First-principles data

Task: estimate the PET-OMat-S (machine-learned potential) result for zinc-blende gallium nitride in F$\bar{4}$3m.
Answer: empirically estimated Vickers hardness 16.00 GPa, longitudinal sound speed in the polycrystalline material 7.204 km s⁻¹, S-wave velocity of the polycrystalline material 4.233 km s⁻¹ and Debye temperature from elastic wave velocities 614.3 K
Measurements on GaN (F-43m) find a Knoop hardness of 1830 kgf/mm² (zincblende). Measurements on GaN (P63mc) find a longitudinal speed of sound of 7.799 km/s (single crystal, average of measured single-crystal elastic constants), a transverse speed of sound of 4.44 km/s (from the single-crystal elastic constants) and a Debye temperature of 600 K (298 K).

Task: estimate the revTPSS result for alpha-tin.
Answer: empirically estimated Vickers hardness 3.049 GPa, longitudinal sound speed in the polycrystalline material 3.507 km s⁻¹, S-wave velocity of the polycrystalline material 1.895 km s⁻¹ and Debye temperature from elastic wave velocities 192.4 K
In the lab, it shows a Debye temperature of 210 K (gray, calorimetric, low-temperature limit). In the lab, Sn (I41/amd) shows a Vickers hardness of 0.05 GPa, a longitudinal speed of sound of 3.32 km/s (polycrystal, 295 K) and a transverse speed of sound of 1.67 km/s (293 K, isotropic solid).

Q: What does GFN1-xTB (tight binding) give for Ge$_3$C$_5$ in P$\bar{4}$3m?
A: The empirically estimated Vickers hardness is 21.50 GPa, the longitudinal sound speed in the polycrystalline material is 8.525 km s⁻¹, the S-wave velocity of the polycrystalline material is 5.056 km s⁻¹ and the Debye temperature from elastic wave velocities is 764.8 K.

Task: estimate the PBE result for In3GaAs4 in P-43m (remark: doubtful).
Answer: empirically estimated Vickers hardness 3.176 GPa, longitudinal sound speed in the polycrystalline material 3.875 km s⁻¹, S-wave velocity of the polycrystalline material 1.998 km s⁻¹ and Debye temperature from elastic wave velocities 219.0 K